Formula & Symmetry & Case & Theory & Result & observed \\
\hline
ordered Cd0.5Zn0.5S0.75Se0.25 & P3m1, No. 156 & +1.5% uniaxial deformation along [0001], cell otherwise fixed & Stillinger-Weber (force field) & energy relative to the unstrained structure 2.132 meV/atom; σ_uniaxial (tensile > 0) 1.962 GPa & - \\
Ni & Fm-3m & +0.8% biaxial strain in the (111) plane & CHGNet 0.3.0 (machine-learned potential) & V/N 10.9 Å^3/atom & unstrained Ni (Fm-3m): volume 10.94 Å³/atom (293 K, diffraction) \\